We ran DFT (PBEsol) on a (110) film of ScInN2 (about 9 Å thick ({100} on the underlying cubic axes), with Al for the outermost Sc) and found that its VBM depth below vacuum is 4.4 eV. We ran rev-vdW-DF2 on an isolated sheet of GeBiSbTe4 (space group R3m, No. 160) (N = 2 layers) (remark: doubtful) and found that its VBM depth below vacuum is 4.8 eV. We ran HSE06@PBE on wurtzite magnesium selenide (11-20) (4.2 Å thin film) and found that its VBM depth below vacuum is 7.1 eV. We ran PBE+rVV10L on rutile germania (001) (5.8 Å thin film) and found that its VBM depth below vacuum is 8.2 eV. When a sheet of MgGeSi2O6 (space group R3) (2 layers) is calculated with MS2 (remark: doubtful), the VBM depth below vacuum is 3.1 eV. When ordered Sc0.5Al0.5N (11-20) (space group P3m1, No. 156) (6.7 Å thin film) is calculated with DFT (PBEsol), the VBM depth below vacuum is 4.4 eV. When an isolated sheet of romarchite (tin monoxide) (1L) is calculated with r2SCAN+D3(BJ), the VBM depth below vacuum is 5.7 eV. Measurements on SnO (P4/nmm) find an ionisation energy of 4.65 eV (film, p-type, measured in air, photoelectron spectroscopy in air). We ran PBE+U on the (001) face of rutile (titanium dioxide) (5.9 Å thin film) and found that its VBM depth below vacuum is 6.8 eV. Experimentally, it has an ionisation energy of 7.57 eV (single crystal, (001) face, UPS work function plus XPS valence-band edge). We ran DFT (r2SCAN) on aluminum tantalate (001) (space group P2/c, No. 13) (4.9 Å thin film) and found that its VBM depth below vacuum is 7.0 eV. We ran DFT (PBE) on a film with its surfaces parallel to the (100) planes of ordered Sc0.6In0.4N (film thickness ~9 Å, {211}-oriented with respect to the parent cubic axes, Ga in place of the outermost Sc) and found that its VBM depth below vacuum is 4.6 eV. We ran PBE+D3(BJ) on an isolated sheet of ordered Sn0.75Ge0.25Se2 (space group P-3m1, No. 164) (N = 2 layers) and found that its VBM depth below vacuum is 5.8 eV. We ran DFT (PBE) on the (010) surface of In2GaSb2As (space group Cm) (4.5 Å film) and found that its VBM depth below vacuum is 4.9 eV.